First-principles data

Q: What does LDA give for the Zr4PtZn (100) surface (C2/m) (slab thickness = 16.3 Å)?
A: The theoretical energy gap is 0.0 eV.

Q: What does HSE06@PBE give for SnGe3Si8 (C2)?
A: The theoretical energy gap is 1.0 eV.

Task: estimate the r2SCAN+D3(BJ) result for CdPSe3 (R-3).
Answer: theoretical energy gap 1.7 eV
Experiment gives it a band gap of 2.29 eV.

Task: estimate the rev-vdW-DF2 result for the CaGa2As2 (11-20) surface (R-3m) (slab thickness = 8.1 Å).
Answer: theoretical energy gap 0.2 eV